r2SCAN+rVV10 shifted to the HSE06 gap predicts that Ga2RuBr8 [C2/m] has a long-wavelength refractive index of 2.03, an electronic dielectric constant of 4.12, a refractive index n (λ = 589 nm) of 2.11, an optical birefringence (λ → ∞) of 0.202, a 589 nm birefringence of 0.251 and an Abbe no. of 17. r²SCAN gives orthorhombic Au2AgCa [Pmmn] an imaginary part of the dielectric constant due to interband transitions at 3 eV of 3.0 and an imaginary part of the dielectric constant due to interband transitions at 5 eV of 5.4. r²SCAN predicts that tetragonal Sn2Ir2Ba [I4/mmm] has an absorption cross section per particle volume (C_abs/V) for a small sphere immersed in water, 400 to 700 nm of 16 μm²/μm³ and an absorption cross section per particle volume (C_abs/V) for a small sphere immersed in water, 700 to 1350 nm of 7.3 μm²/μm³. r²SCAN gives orthorhombic In4Cu3Sr8N5 [Immm] an avg. Bader vol. (Sr) of 19.8 Å^3, an avg. Bader vol. (Cu) of 19.4 Å^3, an avg. Bader vol. (In) of 35.9 Å^3 and an avg. Bader vol. (N) of 17.6 Å^3. r²SCAN gives tetragonal Ti2Sc2O5S2 [I4/mmm] a compression modulus of 156 GPa. r2SCAN with spin–orbit coupling predicts that rhombohedral LaBr2F [R3m] has a spin-orbit splitting energy Δ0 of the valence band of 0.55 eV, a valence-band spin splitting Δv of 0.00 meV and a spin splitting ΔCB of 92 meV. r2SCAN+rVV10 predicts that monoclinic ordered Ba0.5Sr2.5Bi2 [C2/m] has a solar absorptance αs (opaque) of 66 %, a light transmittance τv of a 10 nm layer of 39 %, a width of the hyperbolic frequency range of 0.00 eV and an average interband ε₂ between 800 and 2500 nm of 2.2. r²SCAN predicts that hexagonal Fe2Ta [P63/mmc] has a 5d-projected local density of states at the Fermi level per eV per tantalum atom of 1.16 and a 3d-projected local density of states at the Fermi level per eV per iron atom of 0.56. r²SCAN predicts that tetragonal RhMn4Hf5 [P4/mmm] has a computed band gap with SOC of 0.00 eV. r²SCAN gives Ag2CuSn [F-43m] a 4d-projected local density of states at the Fermi level per eV per silver atom of 0.042, a 3d-projected local density of states at the Fermi level per eV per copper atom of 0.068, a 5s-projected local density of states at the Fermi level per eV per tin atom of 0.075 and a 5p-projected local density of states at the Fermi level per eV per tin atom of 0.43. HSE06 gives orthorhombic Pb3O5S [Cmc21] a computed smallest direct band-gap energy Eg,dir of 3.69 eV, a computed band gap with SOC of 3.46 eV and a computed smallest same-k valence-to-conduction gap with SOC of 3.46 eV. r²SCAN predicts that tetragonal AlGa4Zn3Ba2 [P-4m2] has an average interband ε₂ between 800 and 2500 nm of 23. r²SCAN gives Ni8Pt2Sn [C2/m] a DOS at EF with SOC of 1.16 per eV per atom. r²SCAN gives monoclinic Sc4AuSe3 [P2/c] a 5d-projected local density of states at the Fermi level per eV per gold atom of 0.079, a 3d-projected local density of states at the Fermi level per eV per scandium atom of 0.84 and a 4p-projected local density of states at the Fermi level per eV per selenium atom of 0.051. r2SCAN+rVV10 gives rhombohedral UAc2KS6 [R3] a NN U–S separation of 2.62 Å, a NN Ac–S separation of 2.92 Å and a NN K–S separation of 3.00 Å. r2SCAN+U predicts that monoclinic MnCaBaF7 [P21/c] has an effective hole mass parallel to a of 13 m0. r²SCAN predicts that Li3CuH4 [Pmn21] has a me* of 0.54 m0. r²SCAN predicts that tetragonal AuVHf2N [P4/mmm] has a worst-axis resistivity scaling figure of merit ρ0 × λ of 23.7 ×10⁻¹⁶ Ω m². r²SCAN gives hexagonal Co4ErB [P6/mmm] (remark: 4f levels left out) a computed energy band gap of 0.00 eV. r²SCAN gives orthorhombic CsClO2 [Cmcm] a NN Cl–O separation of 1.57 Å and a NN Cs–O separation of 3.13 Å. r²SCAN gives orthorhombic Al2Pt5La [Immm] (remark: metallic, and in good metals electrons carry most of the heat) a B/G of 2.65, a longitudinal wave velocity of 4.24 km/s, a shear wave velocity of 2.13 km/s, an average sound velocity of 2.39 km/s, a Debye temperature TD of 273 K and a minimum lattice thermal conductivity of 0.70 W/(m K). r²SCAN gives Na2Mo3Te3O16 [C2] a computed smallest same-k valence-to-conduction gap with SOC of 2.86 eV. As measured, it has a band gap of 2.95 eV. r²SCAN gives monoclinic AgLiSb2Se4 [P2/m] a principal EFG component Vzz at the Li site of 0.00 ×10²¹ V/m², a principal EFG component Vzz at the Ag site of 0.35 ×10²¹ V/m² and an Ag-site field-gradient asymmetry parameter of 0.19. r2SCAN+rVV10 gives rhombohedral Bi2CaTe4 [R-3m] a G of 18.6 GPa, a Young modulus of 46.6 GPa, a transverse contraction ratio of 0.25, a density of 6.67 g cm⁻³, a bulk modulus B of 29.8 GPa and an AU of 1.3. r²SCAN gives tetragonal AlIn2Mg9 [P4/mmm] an avg. Bader vol. (Mg) of 10.5 Å^3, an avg. Bader vol. (In) of 54.6 Å^3 and an avg. Bader vol. (Al) of 56.8 Å^3. r²SCAN gives hexagonal AuNiV4C2 [P-6m2] a NN V–C separation of 1.99 Å, a NN V–Ni separation of 2.55 Å and a NN V–Au separation of 2.81 Å. r2SCAN+rVV10 gives triclinic Sn2NpKCl8 [P-1] an electron effective mass mn* (density of states) of 14 m0, a conduction band effective density of states Nc at 300 K of 1.3e+21 per cm³, a CB1–CB2 separation within the CBM spin channel of 0.02 eV, an energy distance to the bottom of the conduction band of opposite spin of 0.38 eV, an effective mass of a hole (m*h) of 44 m0 and a density of states effective mass of holes of 12 m0. r2SCAN+U shifted to the HSE06 gap predicts that monoclinic CoNa3F7 [Cm] has a long-wavelength refractive index of 1.63, an electronic dielectric constant of 2.65, an optical birefringence (λ → ∞) of 0.187, a 589 nm birefringence of 2.473, an E_onset (direct absorption, α = 1/μm) of 2.08 eV and a computed absorption threshold measured from the band-gap energy of 0.01 eV. HSE06 gives AmAt2·2H2O [C2/c] a computed energy band gap of 1.81 eV. HSE06 gives CsZnPdF5 [Imma] a computed smallest direct band-gap energy Eg,dir of 3.02 eV and a computed band gap with SOC of 2.91 eV. r²SCAN gives orthorhombic BiSr3O3Cl3 [Pnma] an avg. Bader vol. (Sr) of 18.1 Å^3, an avg. Bader vol. (Bi) of 27.8 Å^3, an avg. Bader vol. (O) of 16.6 Å^3 and an avg. Bader vol. (Cl) of 30.8 Å^3. r²SCAN gives orthorhombic MoSnO4 [Cmmm] a magnetization of 0.33 T and a DOS spin polarization at EF of 100 %.